Task: estimate the MACE-MPA-0 (machine-learned potential) result for InSe (Pnnm) (started as Pnnm) (remark: doubtful: it relaxed to a cell whose proportions differ from the given one's by over 8%).
Answer: volume 28.7 Å³ per atom

Task: estimate the DFT (LDA) result for ordered Sn0.5Ge0.5 (I-4m2) (-1% uniaxial strain along [110]).
Answer: volume 22.5 Å³ per atom

Task: estimate the MACE-MPA-0 (machine-learned potential) result for IrNiSi (F-43m).
Answer: volume 14.3 Å³ per atom

Q: What does DFT-PBE give for Ge2N2O (Cmc2_1)?
A: The volume is 14.3 Å³ per atom.
In experiments on Ge2N2O (Cmc21), the volume is 13.68 Å³/atom (diffraction).